Simulation summary

HISS predicts that a freestanding sheet of LiTlCl$_4$ (C2/m) (3 layers thick) has a mean electron effective mass of 0.51 m_e.

MGGAC gives B3AlNAsP2 (Pm) a mean electron effective mass of 0.35 m_e.

PBEsol+U gives Mo$_2$OsTe$_4$ (P$\bar{1}$) a mean electron effective mass of 0.75 m_e.

MS0 predicts that Na$_6$OTe$_2$ (P$\bar{3}$m1) has a mean electron effective mass of 0.24 m_e.

HSE06 gives a freestanding sheet of cobaltic chloride (C2/m) (3 layers thick) (remark: doubtful) a mean electron effective mass of 4.18 m_e.

vdW-DF3-opt1 predicts that zinc blende cadmium(II) selenide has a mean electron effective mass of 0.04 m_e. As measured, CdSe (F-43m) has an electron mass of 0.119 m_e (film, doped, 10.5 nm, 4.2 K, cyclotron resonance).

mBEEF predicts that BaRhO$_6$I (P312) (remark: doubtful) has a mean electron effective mass of 1.12 m_e.

r2SCAN gives SrS6 (C2/c) a mean electron effective mass of 1.06 m_e.

r2SCAN gives K$_4$Ca$_4$As$_3$P (I4mm) a mean electron effective mass of 0.28 m_e.

PBEsol predicts that Bi$_2$InS$_4$I (C2/m) has a mean electron effective mass of 0.35 m_e.

rVV10 predicts that a freestanding sheet of AsS$_2$ (C2) (2 layers thick) has a mean electron effective mass of 0.69 m_e.

vdW-DF-cx predicts that KSeO4 (P-1) has a mean electron effective mass of 1.41 m_e.

MS1 gives Ca$_2$SnTe$_3$ (P$\bar{3}$m1) a mean electron effective mass of 0.25 m_e.

r2SCAN predicts that Ba2Sr3Ta4O15 (P3m1) has a mean electron effective mass of 0.84 m_e.

r2SCAN predicts that K$_2$TeI$_3$Br (Fmm2) has a mean electron effective mass of 0.49 m_e.

LDA gives As2Se3 (P-3m1) (remark: doubtful: the gap is so narrow that the bands may be inverted) a mean electron effective mass of 0.10 m_e. As measured, As2Se3 (phase not stated) has an electron mass of 0.36 m_e.

revTPSS predicts that La$_3$BiIn$_4$O$_{12}$ (Pm) has a mean electron effective mass of 1.12 m_e.

HSE06 predicts that Ga2ScAlO6 (R3) has a mean electron effective mass of 0.38 m_e.

PBEsol gives SrCa$_5$Se$_6$ (P$\bar{6}$2m) a mean electron effective mass of 0.49 m_e.

rVV10 gives a freestanding sheet of ordered GaSe$_{0.5}$S$_{0.5}$ (P2/m) (2 layers thick) a mean electron effective mass of 0.16 m_e.

PBEsol predicts that LiCaGaF$_6$ (P312) has a mean electron effective mass of 0.62 m_e.

PBEsol+U gives CdZn2STe2 (Imm2) a mean electron effective mass of 0.09 m_e.

HSE06 predicts that K2HfHF5 (Amm2) has a mean electron effective mass of 1.47 m_e.

rVV10 gives ordered GeS$_{0.25}$Se$_{0.75}$ (P2$_1$/m) (remark: doubtful) a mean electron effective mass of 0.28 m_e.